Calculated properties

Within HSE06, a thin film exposing the (110) face of Cs₂NaTiCl₆ (~11 Å thick, outermost Cl replaced by I) is found to have a net moment of 0.10 μB per atom.
In on the Bi site (In_Bi) in a sheet of Pd₅BiSe₂ (site fraction 1/4) was studied in r2SCAN+SOC (remark: doubtful: it includes the strain energy of another functional's geometry), where its substitution energy equals -1.56 eV.
Within r2SCAN, a neutral Pt vacancy (site 4 of 4) in Ca2HfPt7P3 [I-4m2] (26-atom cell, from the pure elements) is found to have a defect formation energy of 1.68 eV.
A neutral Na interstitial in double perovskite Cs2NaSbCl6 [Fm-3m] (30-atom cell) was studied in TASK, where its theoretical widest gap near the Fermi level equals 2.104 eV and its theoretical gap between filled and empty levels equals 1.721 eV.
A neutral Cr vacancy (V_Cr) (14-fold site) in tetragonal Cr₅Ir [P4/mmm] (24-atom supercell) was studied in PBEsol+DMFT, where its largest lasting moment of a d shell in the paramagnet equals 0.432 μB and its largest instantaneous moment of a d shell equals 2.034 μB.
a (110)-oriented cubic VWCr₂ surface [Fm3̄m] (t_film = 8.3 Å) was studied in r2SCAN+rVV10 (remark: doubtful: it includes the strain energy of another functional's geometry), where its surface energy equals 3.69 J/m².
a (100)-oriented tetragonal FrCdP surface [P4/nmm] (t_film = 6.7 Å) was studied in HSE06, where its electron affinity equals 2.57 eV.
trigonal In₂Al₄N₃P₃ [P3m1] was studied in r2SCANh, where its theoretical widest gap near the Fermi level equals 0.245 eV and its theoretical gap between filled and empty levels equals 0.245 eV.
Within PBEsol, W on the Na site (W_Na) (6-fold site) in hexagonal Na₂AuSn₃ [P6₃/mmc] (site fraction 1/8) (remark: doubtful) is found to have a substitution energy of 4.49 eV.
A neutral Ge-on-Li antisite (Ge_Li) in tetragonal Li₂PbGeSe₄ [I4̄2m] (supercell size: 32 atoms, reference: pure elements) was studied in HSE06 (remark: doubtful: it includes the strain energy of another functional's geometry), where its defect formation energy equals 3.85 eV.
Within r2SCAN, F on the O site (F_O) in a sheet of NiO₂ (site fraction 1/24) (remark: doubtful) is found to have an ionization potential of 7.51 eV.
a (112̄0)-oriented rhombohedral PbHfO₃ surface [R3̄] (t_film = 5.6 Å) was studied in vdW-DF2, where its theoretical smallest direct gap equals 2.917 eV. In experiments on bulk PbHfO3 (perovskite, Pbam), the band gap is 3.4 eV (optical measurement).